Computed values

With HSE12, we obtain for cubic barium bismuthate (space group Pm-3m) a theoretical band gap of 0.00 eV.

Calculations on monoclinic Ag$_3$Ir$_2$Ni (space group C2/m) with r2SCAN yield a theoretical band gap of 0.00 eV.

In experiments on Al2B2BaO7 (R32), the optical gap is 6.19 eV. Calculations on orthorhombic Al$_2$B$_2$BaO$_7$ (space group Cmcm) with r2SCAN-L yield a theoretical band gap of 5.57 eV.

With rev-vdW-DF2, we obtain for hexagonal tin ditelluride (space group P6$_3$mc) (+3% [0001] uniaxial strain) a theoretical band gap of 0.00 eV.